Formula & Space group & System & Theory & Remark & Result & expt. \\
\hline
SrPd2SnAs & P4/nmm & neutral Sn vacancy, 30-atom cell, from the pure elements & DFT-PBEsol & doubtful: it relaxed to a cell whose proportions differ from the given one's by over 8% & formation energy 2.23 eV & - \\
Sr5Cu3 & Fmmm & neutral Sr vacancy (4-fold site), periodic cell with 32 atoms & DFT-HSE06 & - & electronic density of states near the Fermi level (within about 0.4 eV) 0.581 states/eV per atom & - \\
WAl5 & P6322 & - & DFT (LDA) & - & electronic density of states near the Fermi level (within about 0.4 eV) 0.177 states/eV per atom & - \\
LiNbO3-type ZnTiO3 & - & Re substituting for Ti, substitution level 1/8 & r2SCAN+rVV10 & - & net spin magnetization integrated over the cell 3 μB & - \\
La2AgCu4Ge3 & P-4m2 & Zn substituting for Ge (4-fold site), substitution level 1/12 & PET-MAD-S 1.6 (machine-learned potential) & - & ΔE_sub 0.64 eV & - \\
LaO2 & P-1 & - & DFT (LDA) & - & electronic density of states near the Fermi level (within about 0.4 eV) 0.744 states/eV per atom & - \\
Cd2P3I(010) slab & C2/c & film 4.6 angstroms in thickness & optB86b-vdW & - & theoretical lowest direct bandgap 0.341 eV & bulk Cd2P3I (Cc): band gap 1.83 eV \\
BaSrIn(110) slab & F-43m & film 11.5 angstroms in thickness & DFT-r2SCAN & - & ⟨d_NN⟩ 3.469 Å; vertical distance between the film's topmost and bottommost nuclei 8.900 Å; minimum nearest-neighbour distance 3.417 Å & - \\
Pt3Au & P4/mmm & - & DFT-r2SCAN & - & a-axis length 2.802 Å; c 8.083 Å & - \\
BiNbO4 & C2/c & (010) surface, 11.2 Å film & r2SCAN+D3(BJ)-ATM & - & surface formation energy 1.03 J m⁻² & - \\
TaW2Mo & - & (010) film, about 11 Å thick (on the ordered crystal's own axes), with Ti for the outermost Mo & DFT-HSE06 & - & work function 4.89 eV & - \\
Ir2Ni12CuAg & Cmmm & - & PBEsol+DMFT & - & max. long-lived d moment (PM state) 0.310 μB; largest instantaneous d-shell moment m_inst 1.046 μB; quasi-particle mass in units of the bare band mass 1.902 & - \\
RbBrF6 & R-3m & - & vdW-DF & doubtful: the result may owe much to the strain of another method's geometry & electron effective mass m* 3.38 m_0 & - \\
RhPt2Bi4 & - & (001) surface slab, thickness ≈ 12 Å, indices referred to the ordered cell, Sb substituted for the outermost Bi & HISS+SOC & - & theoretical VBM–CBM gap 0.00 eV & - \\
Sc6RuP2 & P-62m & - & DFT-r2SCAN & - & ΔE_f -0.93 eV atom⁻¹ & - \\
Ba2HfSe4 & P21/m & Ta substituting for Hf, substitution level 1/4 & r2SCAN+rVV10 & - & net spin magnetization integrated over the cell 1 μB; largest local spin magnetic moment μ_spin 0.486 μB & - \\
Mg5Zn & R32 & - & DFT (LDA) & doubtful & electronic density of states near the Fermi level (within about 0.4 eV) 0.339 states/eV per atom & - \\
VNbO4 & Pmma & neutral O self-interstitial, periodic cell with 24 atoms & PBEsol+DMFT & - & max. long-lived d moment (PM state) 1.719 μB; largest instantaneous d-shell moment m_inst 2.094 μB & - \\
NaAlSi & P4/nmm & Ga substituting for Si, 1 in 8 & DFT-r2SCAN & doubtful & ΔE_sub 0.11 eV & - \\
LaScSe2(11-20) slab & R-3m & film 11.9 angstroms in thickness & mTASK & - & work function 1.54 eV & - \\
Ti2Ir2SiGe & Pmn21 & - & DFT-r2SCAN & - & ΔE_f -0.92 eV atom⁻¹ & - \\
Co3Pt2NiSi3 & P3m1 & - & DFT-r2SCAN & - & a-axis length 3.809 Å; c 9.369 Å & - \\
Ni3ZnAl2(110) slab & P4/mmm & film 6.1 angstroms in thickness & DFT (LDA) & doubtful: it includes the strain energy of another functional's geometry & surface formation energy 1.96 J m⁻² & - \\
In2TiO3(100) slab & Pnma & film 17.9 angstroms in thickness & DFT-PBEsol & - & theoretical VBM–CBM gap 1.24 eV & - \\
ZrPd6Au2(100) slab & C2/m & film 16.8 angstroms in thickness & DFT-r2SCAN & - & electronic density of states near the Fermi level (within about 0.2 eV) 0.467 states/eV per atom & - \\
Sn3Si2 & Imm2 & - & PET-OMAD-S (machine-learned potential) & - & Voigt–Reuss–Hill shear modulus 24.39 GPa; E_VRH 63.42 GPa; Poisson's ratio (Voigt–Reuss–Hill average) 0.300; empirical-model Hv 3.683 GPa; longitudinal acoustic velocity (polycrystalline average) 4.175 km s⁻¹; transverse sound velocity v_t of the polycrystalline aggregate 2.231 km s⁻¹ & - \\
Mo3Co2NiSi3(11-20) slab & P3m1 & film 5.7 angstroms in thickness & DFT-PBEsol & - & electronic density of states near the Fermi level (within about 0.2 eV) 0.844 states/eV per atom & - \\
PdAu3In3Sn3(11-20) slab & P3m1 & film 6.7 angstroms in thickness & HISS & - & work function 4.40 eV & - \\
Ti2TaNbC4 & R-3m & neutral Ti antisite on the Ta site, periodic cell with 32 atoms & DFT-r2SCAN & - & mean radial shift ⟨Δr⟩ of the defect's first neighbours (negative if inward) -0.013 Å; largest displacement of a host atom 0.014 Å & - \\
BeCdHgS3 & P3m1 & neutral S antisite on the Hg site, 24-atom simulation cell, with respect to the elemental phases & DFT-r2SCAN & - & formation energy 2.58 eV & - \\
Sr2MgGa3Al4 & C222 & Li substituting for Ga (5-fold site), substitution level 1/9 & v2-sregTM & - & electronic density of states near the Fermi level (within about 0.4 eV) 0.291 states/eV per atom & - \\
CsRhSe2 & P-3m1 & neutral Rh self-interstitial, periodic cell with 36 atoms & DFT-PBEsol & - & theoretical energy gap between occupied and unoccupied states 0.000 eV & - \\